{"compound": "wurtzite ZnO", "space_group": "P63mc", "method": "LDA", "calculated smallest valence-to-conduction band gap at the same k-point [eV]": 0.735, "measured": "band gap = 3.35 eV (300 K)"}
{"compound": "Zn₂BeSSe₂", "space_group": "Imm2", "method": "PET-OMat-S+D3(BJ) (machine-learned potential)", "bulk modulus B0 [GPa]": 73}
{"compound": "hexagonal Mn₃Ge", "system": "+2.4% biaxial strain in the (0001) plane, other dimensions held", "method": "r2SCAN-L", "density of states within about 0.2 eV of the Fermi energy [states/eV per atom]": 0.696, "spin polarisation near the Fermi level [%]": -7.11, "max. atomic spin moment ms [μB]": 3.328, "measured": "unstrained Mn3Ge (D0_19, P63/mmc): ordered moment = 2.4 μB (for Mn, 77 K, composition Mn3.4Ge)"}
{"compound": "SnAu₅", "space_group": "R32", "system": "at 20 GPa", "method": "HSE06", "volume [Å3/atom]": 16.4, "measured": "SnAu5 (R32) at ambient pressure: volume = 17.88 Å³/atom (diffraction)"}
{"compound": "Ca4Ag3AuP4", "space_group": "Imm2", "method": "HSE06", "volume [Å3/atom]": 21.0}
{"compound": "RhVTa₂", "space_group": "P4/mmm", "method": "optPBE-vdW", "min. optical phonon freq. at Γ (imag. as negative) [1/cm]": 98.26}
{"compound": "Ru₄V₃Ti", "space_group": "P4/mmm", "method": "PBEsol", "remark": "without LO-TO splitting", "maximum zone-center phonon frequency (no LO-TO splitting) [1/cm]": 285}
{"compound": "CoRuHf₄", "space_group": "I422", "method": "PBEsol", "remark": "without LO-TO splitting", "maximum zone-center phonon frequency (no LO-TO splitting) [1/cm]": 250}
{"compound": "AuB", "space_group": "I4/mmm", "method": "PBEsol", "volume [Å3/atom]": 14.1}
{"compound": "TaSi2", "space_group": "P4/nmm", "system": "on the lattice of TaGe2", "method": "HISS", "calculated band gap Eg [eV]": 0.00, "measured": "unstrained TaSi2 (P6422): band gap = 0 eV (a metal, no gap)"}
{"compound": "Hg₃BeS₂Se₂", "space_group": "Fmm2", "system": "+2% biaxial strain in the (001) plane, other dimensions held", "method": "HSE06", "min. optical phonon freq. at Γ (imag. as negative) [1/cm]": 26.25}
{"compound": "RbHgScF6", "space_group": "P312", "method": "PBEsol", "me* [m0]": 0.90}
{"compound": "NiAs-type titanium monoselenide", "space_group": "P6₃/mmc", "system": "+1% biaxial strain in the (11-20) plane", "method": "r2SCAN+rVV10", "remark": "doubtful", "mean Fermi velocity ⟨vF⟩ [10⁵ m/s]": 2.430}
{"compound": "HfPbSc₂O₆", "space_group": "R3", "system": "on the lattice of Sc2PbTiO6", "method": "r²SCAN", "remark": "without LO-TO splitting", "maximum zone-center phonon frequency (no LO-TO splitting) [1/cm]": 718}
{"compound": "Ca₂BaPAs", "space_group": "P4mm", "system": "on the lattice of BaCa2PSb", "method": "PET-MAD-S 1.6 (machine-learned potential)", "min. optical phonon freq. at Γ (imag. as negative) [1/cm]": 13.23}
{"compound": "CrSeTe", "space_group": "P3m1", "method": "rVV10", "volume [Å3/atom]": 23.9}
{"compound": "MgAs₂", "space_group": "I4₁22", "system": "at 4 GPa", "method": "HSE06", "calculated smallest valence-to-conduction band gap at the same k-point [eV]": 1.578}
{"compound": "WNbMoAl", "space_group": "P4mm", "system": "on the lattice of TiNbMoAl", "method": "AM05", "density of states within about 0.2 eV of the Fermi energy [states/eV per atom]": 0.946, "mean Fermi velocity ⟨vF⟩ [10⁵ m/s]": 2.838}
{"compound": "Ba₂KO₆At", "space_group": "R3̄", "method": "PBEsol", "volume [Å3/atom]": 17.1}
{"compound": "ordered Si₀.₅Ge₀.₅O₂", "space_group": "P1", "system": "+0.5% biaxial strain in the (100) plane", "method": "PBEsol", "min. optical phonon freq. at Γ (imag. as negative) [1/cm]": 61.01, "direction-averaged optical dielectric constant": 2.784, "n_avg (long-wavelength limit, mean over directions)": 1.668}
{"compound": "Na₄K₄SOSe₂", "space_group": "I4mm", "method": "r²SCAN", "ω_max(Γ) of the simulation cell [1/cm]": 273.3}
{"compound": "VLaNaO₄", "space_group": "P4/nmm", "system": "-2.25% uniaxial strain along [001]", "method": "PBEsol+SOC", "remark": "not the ground state", "calculated band gap Eg [eV]": 0.00}
{"compound": "beta-cristobalite silica", "space_group": "I4̄2d", "method": "evGW@r2SCAN", "calculated band gap Eg [eV]": 10.14, "measured": "SiO2 (amorphous, fused silica): band gap = 9.0 eV (298 K)"}
{"compound": "ordered In₀.₅Ga₂.₅BSb₄", "space_group": "R3m", "system": "-3% uniaxial strain along [11-20]", "method": "HISS", "volume [Å3/atom]": 25.8}